Computed values

Y₄ThAs₅ in No. 87
functional: isotropic Eliashberg theory in r²SCAN
isotropic Eliashberg Tc: 0.0 K

TaFePt₆ in No. 123
functional: r2SCAN
volume: 15 Å³/atom

ordered Mg₀.₂Zn₀.₈Te in No. 82, temperature: 300, mass of: Mg, mass: 65.4
functional: Boltzmann equation in r²SCAN+rVV10, with Mg's mass set to 65.4
relative coherence contribution to the lattice thermal conductivity at 300 K (BTE, r2SCAN, one element's mass changed): 1.07 %
four-phonon scattering fraction for heat-carrying modes at 300 K from the Boltzmann transport equation with r2SCAN and an altered atomic mass for one element: 21.1 %
phonon MFP at 50% κL accumulation at 300 K from the r2SCAN BTE with the atomic mass of one element modified: 388.1 nm
κL along a at 300 K (BTE, r2SCAN, one element's mass modified): 13.25 W/mK
b-axis lattice thermal conductivity at 300 K (BTE, r2SCAN) with the atomic mass of one element changed: 13.25 W/mK
r²SCAN Boltzmann transport lattice thermal conductivity κ_lat along c at 300 K with an artificial mass for one element: 13.06 W/mK

SrGa₂B₂O₇ in No. 63
functional: HSE06
calculated Eg: 6.0 eV

NaInTe₂ in No. 72
functional: HSE06
volume: 32 Å³/atom
observed: NaInTe2 (I4/mcm): volume 31.53 Å³/atom (diffraction)

ordered Sn₀.₅Ge₀.₂₅Si₀.₂₅(114) surface in No. 122
functional: r2SCAN
remark: may be polar
surface energy γ: 1.0 J/m^2

CsCuMgS₂ in No. 67
functional: r2SCAN
shear modulus: 13 GPa
E-modulus: 33 GPa

CuCo4GaSe8 in F-43m, temperature: 300, mass of: Ga, mass: 114.8
functional: Boltzmann equation in the hybrid HSE06, with Ga's mass set to 114.8
relative coherence contribution to the lattice thermal conductivity at 300 K (BTE, HSE06, mass of one element modified): 1.72 %
HSE06-BTE ratio of four-phonon to total scattering for heat-conducting modes at T = 300 K, with the mass of one atomic species altered: 4.5 %
κL-weighted median phonon MFP at 300 K (HSE06 BTE, one element's atomic mass modified): 142.1 nm
lattice thermal conductivity along the a axis at 300 K from the Boltzmann transport equation using HSE06, with the mass of one element altered: 13.49 W/mK
HSE06 phonon thermal conductivity in the b direction at 300 K from Boltzmann transport theory with one element's mass artificially altered: 13.49 W/mK
c-axis lattice thermal conductivity κl at T = 300 K from Boltzmann transport with the HSE06 hybrid functional and a modified mass for one element: 13.49 W/mK

LaTeCl in No. 129
functional: derived from AMSET without the carriers' screening of phonons (r²SCAN's bands fitted to HSE06's, with spin-orbit coupling), and from the phonons' Boltzmann equation (r²SCAN+rVV10)
p-type zT_max at 600 K with κ_lat extrapolated from 300 K: 0.172

rutile germania
functional: r2SCAN
optical dielectric constant calculated with r2SCAN: 4.03
observed: electronic permittivity 4.1 (in the basal plane)

Ca₃Ir₄Si₄ in No. 217
functional: r2SCAN
mass density: 8.14 g/cm3
decomposition energy (negative if stable): -11 meV/atom
cohesive energy Ec: 5.82 eV/atom
density of states at the Fermi energy: 0.46 per eV per atom

Sc₂TiCo₅B₂ in No. 127
functional: r²SCAN+rVV10
magnetization M: 0.0 μ_B/atom

Hf2NiGe in P21/m
functional: r2SCAN
mass density: 11.71 g/cm3
decomposition energy (negative if stable): 39 meV/atom
cohesive energy Ec: 5.97 eV/atom
density of states at the Fermi energy: 0.61 per eV per atom

sulvanite-type copper vanadium telluride
functional: derived from AMSET without the carriers' screening of phonons (r²SCAN's bands fitted to HSE06's, with spin-orbit coupling), and from the phonons' Boltzmann equation (r²SCAN+rVV10)
ZT_max (n-type, T = 600 K, κph scaled from 300 K): 0.716

ordered Ge₀.₅Si₀.₅O₂ in No. 152
functional: r2SCAN
volume: 13 Å³/atom

PrY₃Zn₂ in No. 11
functional: r2SCAN
average interband ε2 from 800 to 2500 nm: 41.3
volume-normalized absorption cross-section of a small spherical particle in water, averaged over λ = 700–1350 nm: 4.7 μm² per μm³
volume-normalized absorption cross-section of a small spherical particle in water, averaged over λ = 400–700 nm: 18.4 μm² per μm³

Mg₂TaN₃ in No. 36
functional: PBE0
calculated direct gap Eg^dir: 5.14 eV
calculated band gap including spin-orbit coupling: 4.94 eV
mass density: 5.71 g/cm3
decomposition energy (negative if stable): 59 meV/atom

LiMnFeO₄ in No. 74
functional: Boltzmann equation in r²SCAN
relative coherence contribution to the lattice thermal conductivity at 300 K (BTE, r2SCAN): 3.04 %
mean fractional phonon linewidth ⟨Γ/ω⟩ at T = 300 K from r²SCAN: 1.6 %

KCuHfS₃ in No. 63
functional: HSE06
calculated Eg: 1.6 eV
observed: optical gap 1.7 eV (roughly, at an unstated temperature, by diffuse reflectance, on a powder)

cubic spinel zinc gallate
functional: AMSET without the carriers' screening of phonons (r²SCAN's bands fitted to HSE06's, with spin-orbit coupling)
POP share of the total electron scattering rate at 900 K (pure crystal): 98 %
thermoelectric power factor (PF) anisotropy ratio, best/worst axis, with electron doping optimised for the best axis (AMSET, T = 900 K): 1.0
AMSET-calculated best-axis power factor (PF) at 900 K, maximized over electron concentration: 2.7 μW/(cm K²)
electrical conductivity at an electron concentration of 10¹⁹ cm⁻³ and 900 K (AMSET): 28 S/cm
AMSET-calculated mobility at 900 K for an electron concentration of 10¹⁹ cm⁻³: 17 cm²/Vs

AgMgGaSe₃ in No. 21
functional: r²SCAN+rVV10
volume: 25 Å³/atom

ScIn₃S₆ in No. 146
functional: r²SCAN+rVV10 with the gap of HSE06, with independent particles
max. principal RI (λ = 1550 nm): 2.75

SrFeSbO₅ in No. 55
functional: r²SCAN+U, with HSE06's ε∞
ω_max(Γ) with LO–TO splitting: 747 cm⁻¹
zero-frequency birefringence: 0.521

beta-gallium(III) selenide in No. 9
functional: r²SCAN+rVV10
mass density: 5.07 g/cm3
decomposition energy (negative if stable): -24 meV/atom
cohesive energy Ec: 3.51 eV/atom
observed: Ga2Se3 (phase not stated): cohesive energy 3.37 eV per atom (heats of formation)